formula & symmetry & case & theory & volume [Å^3/atom] & measured \\
\hline
O4Zn2Zr & C2/m, No. 12 & - & DFT-PBEsol & 12.9 & - \\
B3Ca4LaO10 & Cm, No. 8 & at 5 GPa & MACE-MPA-0 (machine-learned potential) & 12.6 & B3Ca4LaO10 (Cm) at ambient pressure: volume 13.01 Å³/atom (diffraction) \\
Au2Se3Si & Cmc2_1, No. 36 & - & DFT (r2SCAN) & 26.9 & - \\
Al3GaP4 & Amm2, No. 38 & - & PBEsol+D3(BJ) & 21.1 & - \\
CrNb6 & C2/m, No. 12 & -1% uniaxial strain along [100] & DFT (r2SCAN) & 17.1 & - \\
AlB2-type TiB2 & P6/mmm & -1.5% uniaxial strain along [11-20] & DFT (r2SCAN) & 8.4 & unstrained TiB2 (P6/mmm): volume 8.59 Å³/atom (diffraction) \\
Al3BN2P2 & P-4m2, No. 115 & - & vdW-DF-C09 & 13.1 & - \\
AsIn6P4Sb & Cm, No. 8 & -1.5% biaxial strain in the (010) plane & hybrid DFT (HSE06) & 27.0 & - \\